Within r2SCAN, triclinic CrVO2(CO3) (space group P-1) is found to have a calculated band gap of 0.63 eV.
LaCu (space group Pnma) was studied in r2SCAN, where its crystal density equals 6.84 g/cm³, its energy relative to competing phases equals -18 meV/atom, its cohesive energy of the solid equals 4.08 eV per atom and its DOS at EF equals 0.60 per eV per atom.
trigonal ScTaC (space group P3m1) was studied in rev-vdW-DF2, where its calculated band gap equals 0.00 eV.
Within PBE, Rb3BiF6 (space group Fm-3m) is found to have a magnetic moment of 0.00 Bohr magnetons per atom.
Within r²SCAN+U, orthorhombic LiLa4NiO8 (space group Cmmm) is found to have an atomic volume of 13.0 Å3/atom.
Within PBEsol+DMFT at 600 K with a fixed double counting, tetragonal FeRuO4 (space group I41md) (double counting: fixed, kelvin: 600) is found to have a magnetic-ion contribution to the states at the poorer edge of the DMFT gap (0 if there is no gap or a wide band sets it) of 0.0 %.
Within r²SCAN+rVV10, tetragonal lithium aluminum disulfide (space group P41212) is found to have a crystal density of 2.01 g/cm³, an energy relative to competing phases of 34 meV/atom and a cohesive energy of the solid of 4.32 eV per atom.
Within r2SCAN, LiMgIn2P3 (space group I-4m2) is found to have a magnetic moment of 0.00 Bohr magnetons per atom.
orthorhombic PbHfCl6 (space group Amm2) was studied in HSE06, where its calculated Eg^dir equals 2.61 eV.
Within r²SCAN+rVV10, triclinic B32O27S14 (space group P1) is found to have a calculated band gap of 3.68 eV.
Within r²SCANh, cubic ZIS is found to have a calculated Eg^dir of 2.64 eV, a crystal density of 4.69 g/cm³ and an energy relative to competing phases of 0 meV/atom. Experiment gives it a density of 4.74 g/cm³ (spinel, prepared at 40 kbar and 670 K, quenched). Experiment gives ZnIn2S4 (hexagonal, P63mc) a band gap of 2.4 eV (powder, UV-vis diffuse reflectance).
Within r2SCAN, CrB-type YbSi (space group Cmcm) is found to have an E_f of -0.73 eV per atom. In experiments on it, the formation enthalpy is -102.2 kJ/mol (298 K, Knudsen effusion mass spectrometry and weight loss).
tetragonal sodium scandium tetrafluoride (space group I41/a) was studied in r2SCAN, where its magnetic moment equals 0.00 Bohr magnetons per atom.
LaIr3Si2 (space group P6/mmm) was studied in the RPA on formation and cohesion (on PBE's orbitals), where its formation energy in the random phase approximation equals -0.90 eV per atom.
hexagonal V4IrGaC2 (space group P-6m2) was studied in r2SCAN, where its E_f equals -0.61 eV per atom.
monoclinic strontium molybdate(IV) (space group P21/m) was studied in r²SCAN+U+rVV10, where its atomic volume equals 12.7 Å3/atom.
Within r2SCAN, YRu2PtSi2 (space group Imma) is found to have a magnetic moment of 0.00 Bohr magnetons per atom.
monoclinic K2Ca3Ge8 (space group C2/m) was studied in r2SCAN, where its atomic volume equals 51.4 Å3/atom.
Within r²SCAN+U, Cs3MnO4 (space group I-42m) is found to have a calculated band gap of 2.27 eV.
Within r2SCAN, cubic LiBa2NpO6 (space group Fm-3m) is found to have an atomic volume of 14.7 Å3/atom.
Within HSE06, tetragonal MgHgSiS4 (space group I-4) is found to have a calculated band gap of 3.22 eV.
MgAuGa (space group P-62m) was studied in r2SCAN, where its magnetic moment equals 0.00 Bohr magnetons per atom.
tetragonal SiB2O5 (space group I-4) was studied in DD-r²SCANH, where its calculated band gap equals 12.13 eV.
monoclinic Sr3Lu9O15N (space group Pm) was studied in HSE06, where its calculated band gap equals 4.06 eV.